compound	case	expt.	theory	remark	highest zone-center phonon frequency [cm⁻¹]
4H-zinc monosulfide	-2.25% (0001) biaxial strain	unstrained ZnS (F-43m): highest zone-centre phonon 277 cm⁻¹ (Raman scattering at room temperature)	PBE+D3(BJ)	without LO-TO splitting	363